{"formula": "Mg3P", "sg": "Pm-3m", "xc": "PET-OMAD-S (machine-learned potential)", "volume [Å3/atom]": 18.7}
{"formula": "PbSi₃Ge₄", "sg": "No. 115", "xc": "PW91", "volume [Å3/atom]": 24.6}
{"formula": "Ru2Ir5Co5", "sg": "P3m1", "xc": "GGA-PBEsol", "volume [Å3/atom]": 12.6}
{"formula": "Ru₆MoW", "sg": "No. 187", "xc": "GGA-PBEsol", "volume [Å3/atom]": 13.9}
{"formula": "CuPt-ordered Ga₂PAs", "sg": "No. 160", "xc": "MACE-MPA-0+D3(BJ) (machine-learned potential)", "volume [Å3/atom]": 21.5}
{"formula": "TiCu", "sg": "P-6m2", "case": "-2.4% biaxial strain in the (0001) plane", "xc": "DFT-LDA", "volume [Å3/atom]": 12.7, "observed": "unstrained TiCu (P4/mmm): volume = 14.08 Å³/atom (diffraction)"}
{"formula": "TaC", "sg": "No. 189", "xc": "vdW-DF-cx", "volume [Å3/atom]": 12.0, "observed": "TaC (Fm-3m): volume = 11.04 Å³/atom (diffraction)"}
{"formula": "Sr2TlAsI2", "sg": "P-6m2", "case": "+0.75% biaxial strain in the (0001) plane", "xc": "GGA-PBE", "volume [Å3/atom]": 39.5}
{"formula": "V₄Mn₃PbO₁₂", "sg": "No. 204", "xc": "GGA-PBE", "volume [Å3/atom]": 10.5}
{"formula": "GeSi₂", "sg": "No. 15", "case": "-3.6% (001) biaxial strain", "xc": "GFN1-xTB (tight binding)", "volume [Å3/atom]": 21.6}
{"formula": "AlLuO₃", "sg": "No. 161", "xc": "PET-OMAD-S+D3(BJ) (machine-learned potential)", "volume [Å3/atom]": 9.9}
{"formula": "C", "sg": "Fd-3m", "xc": "DFT-LDA", "volume [Å3/atom]": 5.5, "observed": "volume = 5.67 Å³/atom (293 K, diffraction)"}
{"formula": "NbWC", "sg": "P3m1", "case": "+0.5% uniaxial strain along [11-20]", "xc": "GGA-PBEsol", "volume [Å3/atom]": 13.0}
{"formula": "AlGaNP", "sg": "No. 25", "xc": "MACE-MPA-0 (machine-learned potential)", "volume [Å3/atom]": 15.3}
{"formula": "SiSn", "sg": "No. 156", "xc": "PW91", "volume [Å3/atom]": 28.3}
{"formula": "MnNaKF₄", "sg": "No. 107", "xc": "GGA-PBEsol", "volume [Å3/atom]": 15.2}
{"formula": "TaK₂SbO₆", "sg": "No. 123", "case": "under uniaxial strain of +2% in the [110] direction", "xc": "GGA-PBEsol", "volume [Å3/atom]": 12.8}
{"formula": "TaNbC2", "sg": "P-6m2", "case": "+1.6% biaxial strain in the (0001) plane", "xc": "SevenNet-l3i5 (machine-learned potential)", "volume [Å3/atom]": 13.7}
{"formula": "HfSi5C5Sn", "sg": "P3m1", "xc": "GGA-PBEsol", "volume [Å3/atom]": 12.9}
{"formula": "SnEu₂Li₂", "sg": "No. 43", "xc": "PBE+U", "volume [Å3/atom]": 28.7}
{"formula": "Ti₂ZrHfS₈", "sg": "No. 6", "case": "-1.2% (001) biaxial strain", "xc": "GGA-PBEsol", "volume [Å3/atom]": 18.0}
{"formula": "SnGe3", "sg": "P3m1", "xc": "GGA-PBE", "volume [Å3/atom]": 27.1}
{"formula": "ZnBaOS", "sg": "No. 63", "case": "under uniaxial strain of -3% in the [100] direction", "xc": "MACE-MPA-0 (machine-learned potential)", "volume [Å3/atom]": 20.0, "observed": "unstrained ZnBaOS (Cmcm): volume = 19.47 Å³/atom (240 K, diffraction)"}
{"formula": "RbI", "sg": "P63/mmc", "case": "at 1 GPa", "xc": "GGA-PBE", "volume [Å3/atom]": 48.2, "observed": "RbI (Fm-3m) at ambient pressure: volume = 49.47 Å³/atom (diffraction)"}